First-principles data

| compound | symmetry | case | experiment | functional | volume [Å^3/atom] |
|---|---|---|---|---|---|
| Sc4HfTiIr6 | C2/m, #12 | under biaxial strain of -1% in the (100) plane | - | r2SCAN | 16 |
| Y2Fe4SnSi3 | Amm2, #38 | - | - | HSE06 | 17 |
| Ni6TaSb | Cmmm | - | - | vdW-DF2 | 14 |
| Rb3CrO3F3 | R3, #146 | - | - | CHGNet 0.3.0+D3(BJ) (machine-learned potential) | 18 |
| CrB4 | Immm | - | volume = 7.48 Å³/atom (293 K, diffraction) | HSE06 | 7 |
| CdZn3Se4 | R3m, #160 | - | - | Stillinger-Weber (force field) | 24 |
| rock-salt MgSe | Fm-3m | -4.5% uniaxial strain along [111] | - | OFR2 | 19 |
| SnO2 | C2/m, #12 | - | SnO2 (P42/mnm): volume = 11.92 Å³/atom (diffraction) | PET-MAD-S 1.6 (machine-learned potential) | 13 |
| Heusler HfAu2In | - | - | volume = 17.28 Å³/atom (diffraction) | SevenNet-l3i5 (machine-learned potential) | 20 |
| CuPdAg4 | Pmmm | - | - | r2SCAN | 16 |
| CaNi4O8 | R-3m, #166 | - | - | HSE06 | 12 |
| InAl4As2Sb3 | Cm, #8 | -1% strain applied along the [010] axis | - | PET-OMAD-S+D3(BJ) (machine-learned potential) | 26 |
| V6Pd2CuAu | Amm2, #38 | -3% strain applied along the [001] axis | - | r2SCAN | 14 |
| Ba2AgAs | R-3m, #166 | - | - | PBEsol | 38 |
| Ga2N | I41/amd, #141 | - | - | r2SCAN | 13 |
| Zr3PdZn2 | P4/mmm, #123 | - | - | PBEsol | 18 |
| wurtzite BP | - | under biaxial strain of +1% in the (10-10) plane | unstrained BP (F-43m): volume = 11.77 Å³/atom (diffraction) | r²SCAN0 | 12 |
| TaRh5 | P-62m, #189 | - | - | r²SCAN+SOC | 14 |
| HfTa2AlC4 | Pmmm | - | - | PBEsol | 11 |
| InGaAsP | P-4m2, #115 | - | - | r²SCAN+D3(BJ)-ATM | 24 |
| LaMg6In2 | P4/mmm, #123 | - | - | PBEsol | 24 |
| In3Ga3AlAs7 | R3m, #160 | - | - | r²SCAN+D3(BJ)-ATM | 25 |
| BaSrS2O8 | R-3, #148 | 15 GPa | - | vdW-DF-cx | 12 |
| LaAuS2 | P21/m, #11 | +1.2% strain applied along the [100] axis | - | PBEsol | 30 |